Q: What does SevenNet-l3i5 (machine-learned potential) give for tetragonal HfZrSn2As2 (P4mm)?
A: The volume is 21.1 Å³/atom.

Q: What does CHGNet 0.3.0 (machine-learned potential) give for reidite (ZrSiO4) (at 8 GPa)?
A: The volume is 9.8 Å³/atom.
As measured, ZrSiO4 (I41/a) at ambient pressure has a volume of 9.81 Å³/atom (diffraction).

Task: estimate the DFT-PBEsol result for CaNi2Pd2In6 (Amm2).
Answer: lowest optical phonon at the zone centre (negative if imaginary) 66.94 cm⁻¹

Task: estimate the DFT-r2SCAN result for trigonal CuZnTe2 (P3m1).
Answer: reflectance at 589 nm 6.917 %, refractive index at 589 nm 1.601, extinction coefficient at 589 nm 0.339, refractive index at 193 nm 1.734 and extinction coefficient at 193 nm 2.144

Q: What does DFT-PBEsol give for tetragonal Nb9AsO25 (P4/n) (+1.5% strain applied along the [110] axis)?
A: The mean electron effective mass is 0.99 m_e.

Task: estimate the HSE06+D3 result for monoclinic C6H2F4O2 (P2_1/c) (at 1.5 GPa).
Answer: lattice constant a 6.417 Å, lattice constant b 4.558 Å, lattice constant c 9.900 Å, density 2.196 g/cm³, mean distance to the nearest neighbour 1.239 Å and shortest distance from H to its first shell of neighbours 0.986 Å

Q: What does DFT-PBEsol give for rhombohedral ordered AlP0.75As0.25 (R3m) (using the Ga4P3As cell parameters) (remark: without LO-TO splitting)?
A: The highest zone-center phonon frequency is 462 cm-1.

Q: What does BLYP give for orthorhombic MgZn3STe3 (Amm2) (-2% strain applied along the [100] axis) (remark: doubtful: the differences between the cells may be largely numerical noise or rounding)?
A: The mean electron effective mass is 0.10 m_e.